Calculated properties

HgB2C8N8 (space group P-3m1), +3% biaxial strain in the (0001) plane by HSE06+D3 → calculated lowest direct bandgap 6.597 eV, strain energy E_s 3.423 meV atom⁻¹, average in-plane normal stress (+ tensile, − compressive) 1.288 GPa
CdB2SiO6 (space group R-3), on the lattice of CdB2GeO6 by LDA → calculated lowest direct bandgap 3.860 eV
MgTiRhAl (space group F-43m) by HSE06 → calculated lowest direct bandgap 1.892 eV, m_h* (harmonic average over directions) 0.849 m₀
In2Al3GaAs4P2 (space group Cm), at 1 GPa by DD-RSH-CAM → calculated lowest direct bandgap 1.556 eV
BaAg2S2 (space group P-3m1) by TASK → calculated lowest direct bandgap 2.183 eV
B2PSb (space group Pmc2_1) by HSE06 → calculated lowest direct bandgap 1.133 eV
In3Al2N5 (space group I-4m2) by HSE06 → calculated lowest direct bandgap 1.527 eV [expt.: Al0.40In0.60N (alloy, P63mc): optical gap = 2.3 eV (film, 298 K, apparent gap, high residual carrier concentration, optical transmittance)]
B1 lead selenide, -1.2% biaxial strain in the (110) plane by vdW-DF2 → calculated lowest direct bandgap 0.618 eV [expt.: unstrained PbSe (rocksalt, Fm-3m): smallest direct gap = 0.29 eV (300 K, direct)]
scheelite-type yttrium orthovanadate (space group I4_1/a), -1% biaxial strain in the (100) plane by DD-RSH-CAM → calculated lowest direct bandgap 5.792 eV [expt.: unstrained YVO4 (zircon, I41/amd): band gap = 3.8 eV (single crystal, optical absorption and reflectance)]
AlBN2 (space group Pmn2_1), +3% biaxial strain in the (100) plane by PBEsol → calculated lowest direct bandgap 4.321 eV
B1 magnesium oxide, -1% uniaxial strain along [001] by CAM-B3LYP → calculated lowest direct bandgap 10.02 eV [expt.: unstrained MgO (Fm-3m): band gap = 7.7 eV (approximate)]
tetragonal lead titanate (space group P4mm), -3.6% uniaxial strain along [100] by DSH → calculated lowest direct bandgap 4.014 eV
Ga4TeSeS2 (space group Cm), +2% biaxial strain in the (100) plane, other dimensions held by HSEsol → calculated lowest direct bandgap 1.267 eV
CsAgHfF6 (space group P312) by HSE06 → calculated lowest direct bandgap 5.461 eV, Hill-averaged shear modulus G_H 6.30 GPa, VRH-averaged elastic modulus E 16.95 GPa, elastic stiffness coefficient c11 34.69 GPa, elastic stiffness coefficient c12 23.65 GPa, elastic stiffness coefficient c13 11.60 GPa
Ga3AlP3As (space group Amm2) by HSE06 → calculated lowest direct bandgap 2.149 eV
CdMg3S2Te2 (space group Pm), +0.75% biaxial strain in the (001) plane by HSE06 → calculated lowest direct bandgap 1.889 eV
marcasite FeS2 (space group Pnnm) by HSE06 → calculated lowest direct bandgap 3.059 eV
lanthanum cobaltite (LaCoO3) (space group Imma) by HSE06 (remark: doubtful) → calculated lowest direct bandgap 2.650 eV [expt.: LaCoO3 (R-3c): band gap = 0.3 eV (at an unstated temperature, by optical conductivity)]
RbMgH2F (space group P4/mmm), +2.25% uniaxial strain along [110], other dimensions held by PBEsol+D4 → calculated lowest direct bandgap 3.563 eV
Sr2SiGeO6 (space group P21), on the lattice of Ba2SiGeO6 by HSE06 → calculated lowest direct bandgap 5.384 eV
InBiO4 (space group Cmmm), -1.5% biaxial strain in the (001) plane by HSE06 → calculated lowest direct bandgap 1.049 eV, strain energy E_s 4.688 meV atom⁻¹, average in-plane normal stress (+ tensile, − compressive) -3.804 GPa
LaAuO2 (space group R-3m), +0.5% biaxial strain in the (0001) plane by HSE06 → calculated lowest direct bandgap 3.807 eV, strain energy E_s 0.497 meV atom⁻¹, average in-plane normal stress (+ tensile, − compressive) 0.820 GPa
Ba2CuAgCd2S5 (space group Cm), +0.75% biaxial strain in the (001) plane by GW (G0W0@r2SCAN) → calculated lowest direct bandgap 1.850 eV
beta-cristobalite SiO2 (space group I-42d) by evGW0@r2SCAN → calculated lowest direct bandgap 9.494 eV [expt.: SiO2 (P42/mnm): optical gap = 8.75 eV (single crystal, 290 K, optical absorption threshold)]